Q: What does r2SCAN meta-GGA give for RhPdIn2 (Fm-3m)?
A: The cell volume per atom is 17 Å3/atom.

Task: estimate the r2SCAN meta-GGA result for Mo2NiCuAl6 (#38).
Answer: cell volume per atom 14 Å3/atom

Task: estimate the DFT-LDA result for FePdNi6 (#123).
Answer: cell volume per atom 11 Å3/atom

Task: estimate the r2SCAN meta-GGA result for K2SCl4I2 (#139).
Answer: cell volume per atom 31 Å3/atom

Task: estimate the HSE06 hybrid DFT result for Ag2FeCuAs2O8 (#81) (remark: doubtful: it relaxed to a cell whose proportions differ from the given one's by over 8%).
Answer: cell volume per atom 15 Å3/atom

Q: What does r2SCAN meta-GGA give for Ba2NiSi3 (#189)?
A: The cell volume per atom is 24 Å3/atom.

Q: What does MACE-MPA-0+D3(BJ) (machine-learned potential) give for MgZn4O5 (#71)?
A: The cell volume per atom is 10 Å3/atom.

Q: What does SevenNet-l3i5 (machine-learned potential) give for TiCoNi2 (#123)?
A: The cell volume per atom is 12 Å3/atom.

Q: What does PET-OMAD-S (machine-learned potential) give for ZnCd4S4Se (#1) (-1.5% strain applied along the [010] axis)?
A: The cell volume per atom is 24 Å3/atom.

Task: estimate the SevenNet-l3i5+D3(BJ) (machine-learned potential) result for C4H12Br4FeP (F-43m).
Answer: cell volume per atom 15 Å3/atom

Task: estimate the HSE06 hybrid DFT result for Na4MgSi2Se6 (C2) (-3% uniaxial strain along [100]).
Answer: cell volume per atom 23 Å3/atom

Task: estimate the PET-MAD-S 1.6 (machine-learned potential) result for RuIr3O8 (#71).
Answer: cell volume per atom 11 Å3/atom

In the lab, unstrained C4H10N2O4 (Pccn) shows a volume of 8.60 Å³/atom (293 K, diffraction).
Task: estimate the r2SCAN+D3(BJ)-ATM result for C4H10N2O4 (#56) ((010) biaxial strain, ε = -1%).
Answer: cell volume per atom 8 Å3/atom

In the lab, unstrained Ag (Fm-3m) shows a volume of 17.05 Å³/atom (293 K, diffraction).
Q: What does DFT (PBEsol) give for Ag (Im-3m) (+3.6% uniaxial strain along [001])?
A: The cell volume per atom is 17 Å3/atom.

Task: estimate the PET-OMat-S (machine-learned potential) result for LaSeF (#194) ((0001) biaxial strain, ε = +1%).
Answer: cell volume per atom 22 Å3/atom

Q: What does r2SCAN meta-GGA give for Hf3ZrIn2C2 (P3m1)?
A: The cell volume per atom is 18 Å3/atom.

Q: What does DFT (PBEsol) give for Ti2S3 (#167)?
A: The cell volume per atom is 17 Å3/atom.

Task: estimate the SCAN result for CsRb3Pd2H8 (P-4) (at 1 GPa).
Answer: cell volume per atom 20 Å3/atom

Task: estimate the r2SCAN meta-GGA result for HfNi2Al5 (#139) ((001) biaxial strain, ε = -3%).
Answer: cell volume per atom 14 Å3/atom

Task: estimate the MACE-MPA-0 (machine-learned potential) result for Au6Cu5 (#71).
Answer: cell volume per atom 16 Å3/atom

Task: estimate the DFT (PBEsol) result for Sc3S (#167).
Answer: cell volume per atom 22 Å3/atom

Q: What does r2SCAN meta-GGA give for BaSr3O8 (#69) (-3% strain applied along the [001] axis)?
A: The cell volume per atom is 16 Å3/atom.

Task: estimate the r2SCAN meta-GGA result for Pt3HgIn2 (#123).
Answer: cell volume per atom 18 Å3/atom

Task: estimate the r2SCAN meta-GGA result for Ni3Mn3Ga2 (Pmmm) (remark: not the ground state; doubtful).
Answer: cell volume per atom 13 Å3/atom

As measured, Pt3Ga (P4/mbm) has a volume of 14.76 Å³/atom (diffraction).
Task: estimate the DFT (PBEsol) result for L12 Pt3Ga (Pm-3m).
Answer: cell volume per atom 15 Å3/atom

Task: estimate the DFT (PBEsol) result for Ti3NbCoAl5 (#99).
Answer: cell volume per atom 15 Å3/atom

Experiment gives unstrained MgB4 (Pnma) a volume of 9.04 Å³/atom (diffraction).
Q: What does SevenNet-0 (machine-learned potential) give for MgB4 (#62) ((100) biaxial strain, ε = -1.2%)?
A: The cell volume per atom is 9 Å3/atom.

In experiments on unstrained MgAl2O4 (Fd-3m), the volume is 9.45 Å³/atom (diffraction).
Q: What does DFT (PBEsol) give for MgAl2O4 (#160) (-3.6% strain applied along the [11-20] axis)?
A: The cell volume per atom is 9 Å3/atom.

Q: What does r2SCAN meta-GGA give for ScB2C (#51)?
A: The cell volume per atom is 10 Å3/atom.

Measurements on C5H7N11O6 (P-1) at ambient pressure find a volume of 9.97 Å³/atom (150 K, diffraction).
Q: What does SCAN+rVV10 give for C5H7N11O6 (#2) (under 2 GPa)?
A: The cell volume per atom is 9 Å3/atom.

Task: estimate the DFT (PBEsol) result for Mg8SSe7 (#156).
Answer: cell volume per atom 26 Å3/atom

Task: estimate the SevenNet-l3i5 (machine-learned potential) result for Y2Fe2In (#65) ((010) biaxial strain, ε = -0.8%).
Answer: cell volume per atom 21 Å3/atom